crystal & space group & case & functional & remark & result & experimental value \\
\hline
Ag2Li2MoO4 & C2/m & - & DFT-PBEsol & - & average of the 5 shortest interatomic distances from the Ag site 2.714 Å & - \\
Si$_3$C$_2$Sn & P3m1 & - & MACE-MPA-0 (machine-learned potential) & - & atomic volume 15.6 Å^3/atom & - \\
HfFeMnSi$_2$ & I$\bar{4}$m2 & - & DFT-PBEsol & - & bulk elastic modulus 191 GPa & - \\
AlSnMg$_6$ & P4/mmm & - & r2SCAN+D3(BJ) & - & calculated band-gap energy 0.00 eV & - \\
CuS$_2$C$_2$O$_6$F$_6$ & P$\bar{1}$ & -1.5% [010] uniaxial strain, lateral dimensions fixed & HLE16 & - & maximum site-projected spin moment 0.565 μB & - \\
TiTaCu5Pt & Pmm2 & -2.4% biaxial strain in the (001) plane & PET-MAD-S 1.6 (machine-learned potential) & - & atomic volume 13.2 Å^3/atom & - \\
Ta$_2$SrO$_6$ & C2/m & (100) biaxial strain, ε = +1% & DFT-HSE06 & - & calculated band-gap energy 5.70 eV & unstrained Ta2SrO6 (orthorhombic, Pnma): band gap 4.4 eV \\
Ga$_2$Cu$_4$VSc & P4/mmm & - & MACE-MPA-0 (machine-learned potential) & not the ground state & elastic stiffness constant C$_{44}$ 69.21 GPa; ν (Hill average) 0.348; polycrystalline longitudinal sound velocity 4.577 km/s; transverse wave speed c$_T$ in a polycrystalline solid 2.207 km/s; θ$_D$ from the mean sound velocity 305.6 K & - \\
C$_6$H$_4$BClF$_3$PO$_2$ & C2/c & - & r2SCAN+D3(BJ)-ATM & - & conduction-band effective mass 6.00 m_0 & - \\
Y3Rh2PdIn3 & P-62m & - & PET-OMAD-S (machine-learned potential) & - & min. optical phonon freq. at Γ (imag. as negative) 72.62 1/cm & - \\
CuPt$_5$P & P4/mmm & - & LAK & - & density of states within about 0.2 eV of the Fermi energy 0.709 states/eV per atom & - \\
brannerite-type ZnV2O6 & C2/m & +1.5% biaxial strain in the (010) plane & DFT-PBEsol & - & atomic volume 11.1 Å^3/atom & unstrained ZnV2O6 (C2): volume 11.07 Å³/atom (diffraction) \\
MgPb3S2SeTe & I4mm & - & DFT-HSE06 & - & calculated band-gap energy 1.09 eV & - \\
PdNi$_2$Co & P4/mmm & (001) biaxial strain, ε = +2% & BEEF-vdW & - & atomic volume 12.5 Å^3/atom & - \\
Au$_6$Co & R$\bar{3}$m & - & PET-OMat-S (machine-learned potential) & without LO-TO splitting & maximum zone-center phonon frequency (no LO-TO splitting) 214 1/cm & - \\
C$_{14}$H$_{10}$ & P2$_1$ & 2 GPa & rVV10 & doubtful & conduction-band effective mass 2.32 m_0 & - \\
InAg$_4$Sc$_5$ & P4/mmm & (001) biaxial strain, ε = +2.25% & DFT-PBEsol & - & density of states within about 0.2 eV of the Fermi energy 0.908 states/eV per atom; ΔE vs. the undeformed cell 5.609 meV atom⁻¹; direction-averaged in-plane stress σ$_{ip}$ (positive for tension) 2.092 GPa & - \\
COS & R3m & (10$\bar{1}$0) biaxial strain, ε = +1% & DFT (LDA) & - & ΔE vs. the undeformed cell 0.124 meV atom⁻¹; direction-averaged in-plane stress σ$_{ip}$ (positive for tension) 0.310 GPa & - \\
BiInCs$_2$I$_6$ & R3 & shear strain of +0.75% between the [1$\bar{1}$00] and [0001] directions & DFT-HSE06 & - & calculated band-gap energy 0.79 eV & - \\
MgSr$_2$H$_6$ & P$\bar{3}$m1 & +2% [11$\bar{2}$0] uniaxial strain, lateral dimensions fixed & DD-PBE0 & - & calculated band-gap energy 4.02 eV & - \\
Al$_2$Cd$_2$SiGeO$_8$F$_2$ & C2 & -1.6% strain applied along the [010] axis & PET-OMAD-S (machine-learned potential) & - & ΔE vs. the undeformed cell 2.035 meV atom⁻¹; uniaxial stress σ (positive in tension) -3.700 GPa & - \\
famatinite Cu$_3$SbS$_4$ & - & -0.5% strain applied along the [001] axis & DFT-PBEsol & - & density of states within about 0.2 eV of the Fermi energy 0.251 states/eV per atom; ΔE vs. the undeformed cell 0.080 meV atom⁻¹; uniaxial stress σ (positive in tension) -0.231 GPa & - \\
Al$_3$Ga$_2$AsSb$_4$ & Cm & -2% strain applied along the [010] axis & sX-LDA & - & calculated smallest direct gap 0.781 eV & - \\
rhombohedral double perovskite MnLa$_2$NiO$_6$ & - & - & DFT-r2SCAN & - & atomic volume 11.5 Å^3/atom & - \\
ZnIr$_3$V$_2$ & P4/mmm & - & vdW-DF-cx & - & density of states within about 0.2 eV of the Fermi energy 0.882 states/eV per atom & - \\
TaNb2MoC4 & Cm & +5.4% shear strain between [100] and [010] & PBEsol+DMFT & - & calculated band-gap energy 0.00 eV & - \\
Cr$_8$V$_3$Ti & P$\bar{4}$m2 & - & DFT-r2SCAN & - & atomic volume 12.5 Å^3/atom & - \\
LuTeSe2O & P4/nmm, no. 129 & - & MACE-MPA-0 (machine-learned potential) & without LO-TO splitting & maximum zone-center phonon frequency (no LO-TO splitting) 420 1/cm & - \\
ScInO3 & Pmn21 & - & r2SCANh & - & calculated smallest direct gap 3.985 eV & - \\
C15 Co$_2$Ta & - & - & DFT-PBEsol & - & elastic stiffness constant C$_{44}$ 156.7 GPa; maximum site-projected spin moment 0.308 μB; ν (Hill average) 0.281; polycrystalline longitudinal sound velocity 5.812 km/s; transverse wave speed c$_T$ in a polycrystalline solid 3.209 km/s; θ$_D$ from the mean sound velocity 462.2 K & - \\
NiCoZr$_2$Si$_2$ & C2/m & - & DFT-r2SCAN & - & minimum first-shell distance around Co 2.321 Å; distance from Co to its farthest first-shell neighbor 2.545 Å & - \\
SnCu$_6$TeS$_8$ & F$\bar{4}$3m & - & DFT-r2SCAN & - & density of states within about 0.4 eV of the Fermi energy 0.559 states/eV per atom & - \\